- Li3In2 in R-3m: LAK volume 19.7 Å³/atom; vs experiment: volume = 19.18 Å³/atom (diffraction)
- Ag3CuCl2Br2 in R-3m, at 1 GPa: DFT-PBE volume 21.6 Å³/atom